DFT results

trigonal TiSiC2 [P3m1] was studied in WC (remark: doubtful: it includes the strain energy of another functional's geometry), where its energy of formation equals -0.2 eV per atom.
Experimentally, GaAs (cubic, F-43m) has an electron affinity of 4.07 eV. Within DFT (r2SCAN), the (001) surface of SC16 GaAs [Pa-3] (3.5 Å film) is found to have an electron affinity of 3.8 eV.
Within DFT-PBEsol, an ultrathin sheet of WS2 (under +0.5% of biaxial strain in its plane) is found to have an electron affinity of 3.9 eV.
Within DFT-PBEsol, a B1 ZrN(001) slab (18.2 Å film) is found to have a surface energy of 1.6 J/m².
In the lab, Pd2In3 (P-3m1) shows a formation enthalpy of -276.1 kJ/mol (powder, 320 K, tin solution calorimetry). trigonal Pd2In3 [P-3m1] was studied in DFT-PBE, where its energy of formation equals -0.5 eV per atom.
Within DFT-PBE, a cubic NiAs2(110) slab [Fm-3m] (8.3 Å film) is found to have a surface energy of 0.6 J/m².
The (10-10) surface of PtCrSb2 [P-3m1] (14.3 Å film) was studied in DFT-PBE, where its work function equals 4.6 eV.
Within DFT (LDA), 2H-LaBr2 is found to have a density of states within about 0.2 eV of the Fermi level of 1.447 states/eV per atom.
Within DFT-PBEsol, monoclinic Ga4As2BrCl [Pm] is found to have a hole mass (harmonic mean over directions) of 0.643 m_e, a shear modulus (Hill average) of 9.72 GPa, a Young's modulus (Hill average) of 26.10 GPa, a highest zone-centre vibration of the computed cell of 288.8 cm⁻¹, an energy of mixing from Ga2AsCl and Ga2AsBr in the Pmn21 structure of 2.017 meV/atom and a Poisson's ratio (Hill average) of 0.343.
orthorhombic YSc2N3 [Cmcm] was studied in PET-MAD-S 1.6 (machine-learned potential), where its volume equals 15 Å³ per atom.
Within AM05, an orthorhombic PtGe(001) slab (9.1 Å film) is found to have a density of states within about 0.2 eV of the Fermi level of 0.441 states/eV per atom.
Within DFT-PBE, a neutral Mg vacancy (site 2 of 2) in Mg3ZnO4 [Cmmm] (32-atom cell) is found to have a mean outward shift of the defect site's first shell of neighbours of 0.148 Å and a largest shift of a host atom of 0.148 Å.
In the lab, SiO2 (amorphous) shows a mean surface energy of 0.259 J/m² (296 K, surface in air, HF solution calorimetry). Within PBE+D3, an alpha-cristobalite SiO2(001) slab [P4_12_12] (7.0 Å film) (remark: doubtful: it includes the strain energy of another functional's geometry) is found to have a surface energy of 1.9 J/m².
Experimentally, ZrS2 (P-3m1) has an ionisation energy of 6.9 eV (single crystal, (001) face, photoemission threshold). A sheet of ZrS2 [P63mc] (2 layers) was studied in PBE+D3(BJ), where its ionization potential equals 6.3 eV.
Within DFT (r2SCAN), a Bi_Pb center (site 3 of 3) in tetragonal Pb3ZrTi2O9 [P4mm] (1 in 6) is found to have a theoretical widest gap near the Fermi level of 2.280 eV and a theoretical gap between filled and empty levels of 0.000 eV.
Within LAK, orthorhombic MnNiTiO4 [Imma] (remark: not the ground state) is found to have a theoretical band gap of 0.8 eV.
a cubic Ni2ZnCu(110) slab [Fm-3m] (8.0 Å film) was studied in DFT-PBEsol, where its theoretical band gap equals 0.0 eV.
Within MACE-MPA-0 (machine-learned potential), a V_As⁰ center in rhombohedral ordered AlP0.5As0.5 [R3m] (under +1.2% of biaxial strain in the (0001) plane ({111} on the underlying cubic axes), 28-atom cell, from the pure elements) is found to have a defect formation energy of 3.3 eV.
monoclinic Nb2TiMoS8 [Pm] was studied in DFT (r2SCAN), where its energy of formation equals -1.0 eV per atom.
an orthorhombic ScNbSi2(010) slab [Pmn2_1] (13.9 Å film) was studied in DFT-PBE, where its surface energy equals 1.8 J/m².
Within PBE+D3(BJ), an ultrathin sheet of hexagonal GaS [P-6m2] (4 layers) is found to have a cleavage energy of 0.3 J/m².
Within MACE-MPA-0 (machine-learned potential), orthorhombic ordered Ga0.8Al0.2Sb [Imm2] (remark: without LO-TO splitting) is found to have a top optical phonon of 284 cm⁻¹.
Within DFT (r2SCAN), a 2H-Si0.5Ge0.5(10-10) slab (16.9 Å film, hydrogen-capped) is found to have a distance between the film's outermost nuclei other than H of 14.57 Å and a shortest distance between two atoms other than H of 2.385 Å.
Hg9Zn9P2S16 [Cm] (close pair) was studied in DFT-PBEsol, where its theoretical gap between filled and empty levels equals 0.000 eV.